Simulation summary

Compound  Symmetry  Case  Functional  Remark  Theoretical band gap [eV]  experimental value
BeGeF4  Pnma, #62  -  HSE06  -  6.6  -
ScCu2GaO4  P-3m1, #164  -  WC  -  1.0  -
CdCu2O3  Cm  -  PBE+D2  -  0.0  -
HfNiSi  F-43m, #216  (001) biaxial strain, ε = -1.5%  PW91  -  0.7  -
SnGe3SSe3  Pm, #6  ε_[001] = +1.5%, uniaxial  HSE06@PBE  -  1.0  -
VSe  P63/mmc  -  SCAN  not the ground state  0.0  -
beta-Lu2Si2O7  -  at the lattice parameters of Sc2Si2O7  B3LYP  -  7.2  unstrained Lu2Si2O7 (C2/m): optical gap = 7.15 eV (10 K, exciton peak in synchrotron VUV luminescence excitation)
CrAsSe4  -  sheet, -3% biaxial strain in its plane  HSEsol  -  0.0  -
AlBN2  P-62m, #189  -  HSE06@PBE  -  3.8  -
PAsO4  Pnma, #62  -  HSE06@PBE  -  6.5  -
Ga2InB3P6  P3m1, #156  -  vdW-DF-C09  -  0.0  -
AlGa3O6  R3, #146  (0001) biaxial strain, ε = -1%  PBE  -  3.2  Al0.5Ga1.5O3 (alloy, monoclinic beta, C2/m): band gap = 5.15 eV (film, XPS energy loss onset)
BCT-ZnO  -  external pressure of 4.5 GPa  r2SCAN  -  1.3  ZnO (wurtzite, P63mc) at ambient pressure: band gap = 3.2 eV
Co3Si  P63/mmc, #194  AFM, alternating (0001) planes  r2SCAN  -  0.0  Co3Si (phase not stated): band gap = 0 eV (metallic, no gap)
MnNiCl4  -  sheet  HSE06  -  3.5  -
Zn2SSe  P3m1, #156  ε_[0001] = +0.5%, uniaxial  HSE06@PBE  -  2.5  -
InBP2  R3m  at 6 GPa  PBEsol  -  0.0  -
ScIn2AlO6  Cm, #8  -  PBE  -  2.1  -
Zn2Cd2SeTe3  R3m, #160  (0001) biaxial strain, ε = -3.6%  r2SCANh  -  1.3  -
zinc-blende CuF  -  -  r2SCAN  -  0.0  -
HgIn  R-3m, #166  (0001) biaxial strain, ε = -1.5%  PBE+D4  -  0.0  unstrained HgIn (R-3m): band gap = 0 eV (a metal, no gap)
LiAl2  Fm-3m, #225  -  RPBE  -  0.0  -
KLiTa2O6  C2, #5  -  LDA  -  4.1  -
InGaO3  Cm, #8  ε_[010] = +1.5%, uniaxial  PBEsol  -  1.1  unstrained InGaO3 (β-Ga2O3 type, C2/m): band gap = 3.3 eV (approximate)